Computed values

| Crystal | Space group | Case | Method | Remark | Cell volume per atom [Å^3/atom] | measured |
|---|---|---|---|---|---|---|
| rocksalt CaO | - | biaxial ε<sub>∥</sub> = -1%, (111) plane | PBEsol | - | 13 | unstrained CaO (Fm-3m): volume = 13.91 Å³/atom (diffraction) |
| monoclinic ordered In<sub>0.6</sub>Ga<sub>0.2</sub>Al<sub>0.2</sub>N | Cm | 4 GPa | PBEsol | - | 13 | - |
| tetragonal Fe<sub>2</sub>BaSi<sub>2</sub>N | I4/mmm | - | r²SCAN+rVV10 | - | 16 | - |
| BaS3 | C2/m | - | HSE06 | - | 25 | BaS3 (P21212): volume = 24.16 Å³/atom (diffraction) |
| rhombohedral ordered GaSe<sub>0.5</sub>S<sub>0.5</sub> | R3m | - | HSE06+D3(BJ) | - | 22 | - |
| rhombohedral ordered PbS<sub>0.25</sub>Se<sub>0.5</sub>Te<sub>0.25</sub> | R3m | - | PBEsol | - | 29 | - |
| hexagonal MoN<sub>2</sub> | P6<sub>3</sub>/mmc | 2.5 GPa | PBEsol | - | 9 | - |
| InS | R-3m | - | PBEsol+D3 | - | 25 | InS (Pnnm): volume = 23.29 Å³/atom (diffraction) |
| tetragonal Ca<sub>3</sub>Sr<sub>2</sub>Ba | P4/mmm | - | PBEsol+D3(BJ) | - | 44 | - |
| tetragonal ordered Sc<sub>0.6</sub>Ga<sub>0.2</sub>Al<sub>0.2</sub>N | I4mm | - | PET-OMat-S (machine-learned potential) | - | 11 | - |
| tetragonal Li<sub>4</sub>Cs<sub>2</sub>BrCl<sub>5</sub> | I-42m | - | HSE06 | - | 26 | - |
| hexagonal SnInZn<sub>6</sub> | P-6m2 | - | r²SCAN+D3(BJ) | - | 17 | - |
| Hf3GeO8 | I-42m | - | r2SCAN | - | 11 | - |
| Cd2HgSSe2 | P1 | - | Stillinger-Weber (force field) | - | 27 | - |
| tetragonal ordered LiCl<sub>0.5</sub>I<sub>0.5</sub> | I-42d | - | vdW-DF3-opt1 | - | 25 | - |
| cubic RuHfK<sub>2</sub>O<sub>6</sub> | Fm-3m | - | TM | doubtful | 13 | - |
| rhombohedral MgMnC<sub>2</sub>O<sub>6</sub> | R-3 | - | HISS | - | 10 | - |
| monoclinic CuYMgAs<sub>2</sub> | Cm | - | HSE06 | - | 21 | - |
| rhombohedral La<sub>2</sub>SbTe | R3m | - | rSCAN | - | 35 | - |
| cubic HfNH | F-43m | - | PET-OMAD-S (machine-learned potential) | - | 10 | - |
| Rh | Fm-3m | - | GFN1-xTB (tight binding) | - | 14 | volume = 13.75 Å³/atom (diffraction) |
| tetragonal Ni<sub>2</sub>TiSi<sub>2</sub> | I4/mmm | - | HSE06 | - | 13 | - |
| orthorhombic Sc<sub>3</sub>GeSe<sub>2</sub> | Immm | [100] axis strained uniaxially by -1.5% | TM | - | 20 | - |
| orthorhombic Pd<sub>2</sub>AuAgSr<sub>2</sub>Si<sub>4</sub> | C222 | - | MS1 | - | 19 | - |
| monoclinic Sn<sub>2</sub>ZrS<sub>2</sub>Se<sub>4</sub> | C2/m | - | r²SCAN+D3(BJ) | - | 25 | - |
| ScRhSe | F-43m | - | optB88-vdW | - | 19 | - |
| tetragonal AlAgZr<sub>2</sub> | P4/mmm | [110] axis strained uniaxially by +1.5% | HSE06 | - | 19 | - |
| cubic ordered Cs<sub>0.5</sub>Rb<sub>0.5</sub>VN<sub>2</sub> | F-43m | [110] axis strained uniaxially by +1% | PET-OMAD-S (machine-learned potential) | - | 18 | - |
| tetragonal RhEuSi | P4/nmm | - | HSE06 | doubtful: it relaxed to a cell whose proportions differ from the given one's by over 8% | 23 | - |
| NdRuSi3 | I4mm | - | r2SCAN | - | 18 | - |
| trigonal ordered Ga<sub>0.5</sub>Al<sub>0.5</sub>As<sub>0.5</sub>Sb<sub>0.5</sub> | P3m1 | 4 GPa | PBEsol | - | 24 | - |
| body-centered cubic Ta | - | [001] axis strained uniaxially by +1% | r2SCAN | - | 18 | unstrained Ta (Im-3m): volume = 18.06 Å³/atom (diffraction) |